Calculated properties

B1 NbC | MACE-MPA-0 (machine-learned potential) | volume: 11.4 Å³/atom [measured: volume 11.16 Å³/atom (diffraction)]
CrMnB8 [C2/m], (100) surface, 10.8 Å film | GGA-PBE | mean distance to the nearest neighbour: 1.783 Å | distance between the film's outermost nuclei: 9.848 Å | shortest distance between two atoms: 1.626 Å
InGaAlP$_3$ [#156] | LDA | electron effective mass: 0.11 m_e
KGaF$_4$ [#119], In-on-Ga substitution (InGa), 1 out of 5 | GGA-PBEsol | calculated widest gap near the Fermi level: 4.568 eV | calculated gap between filled and empty levels: 4.568 eV
L1₀-ordered AgAu(101) surface, slab thickness = 9.6 Å | PET-OMat-S (machine-learned potential) | surface energy: 0.71 J/m2
KZnBi(100) surface [#129], slab thickness = 11.8 Å | rVV10 | calculated band gap: 0.00 eV
BiSbSe2I2 [Pmc21], sheet, 1 layer | PET-OMAD-S+D3(BJ) (machine-learned potential) | cleavage energy: 0.91 J/m2
TiMoS$_4$ [#8] | GFN1-xTB (tight binding) (remark: doubtful: it relaxed to a cell whose proportions differ from the given one's by over 8%) | volume: 17.5 Å³/atom
HfTiO$_4$(010) surface [#11], slab thickness = 5.8 Å | MACE-MPA-0 (machine-learned potential) (remark: doubtful) | surface energy: 0.39 J/m2
Sn4Se5S3 [Cm], sheet, 3 layers | LDA (remark: doubtful) | hole mass (harmonic mean over directions): 0.406 m_e
K$_2$Sn$_2$AsSb [#156] | GGA-PBE (remark: doubtful: the gap is so narrow that the bands may be inverted) | electron effective mass: 0.60 m_e
ScGaN2 [Fd-3m], (001) surface, 8.7 Å film | GGA-PBEsol | mean distance to the nearest neighbour: 2.129 Å | distance between the film's outermost nuclei: 6.601 Å | shortest distance between two atoms: 2.069 Å
HfTa$_2$NbC$_4$ [#12] | r²SCAN | lattice constant a: 10.58 Å | lattice constant b: 3.186 Å | lattice constant c: 5.518 Å | density: 12.36 g/cm³ | mean distance to the nearest neighbour: 2.235 Å | β of the conventional cell: 100.0 °
BaSi(001) surface [#63], slab thickness = 8.3 Å | GGA-PBE | mean distance to the nearest neighbour: 2.887 Å | distance between the film's outermost nuclei: 6.829 Å | shortest distance between two atoms: 2.389 Å
MgSiO$_3$(100) surface [#12], slab thickness = 15.5 Å | GGA-PBEsol | mean distance to the nearest neighbour: 1.775 Å | distance between the film's outermost nuclei: 14.41 Å | shortest distance between two atoms: 1.624 Å
monoclinic GaAlO$_3$ [#12], neutral Al-site vacancy (VAl), 30 atoms/cell | LDA | mean outward shift of the defect site's first shell of neighbours: 0.190 Å | largest shift of a host atom: 0.346 Å